Q: What does HSE06 give for chalcopyrite copper gallium sulfide?
A: The theoretical direct gap E<sub>g</sub>^dir is 2.15 eV.
Measurements on CuGaS2 (I-42d) find a band gap of 2.43 eV (chalcopyrite).

Q: What does r²SCAN give for InAsO<sub>3</sub> (space group R3m, no. 160)?
A: The highest hole effective mass in any crystal direction is 4.58 m_0, the splitting between the top two valence bands at the VBM is 0.64 eV, the minimum energy spacing between the highest and second-highest valence bands near the band edge is 0.35 eV and the absolute VBM offset between spin channels is 0.00 eV.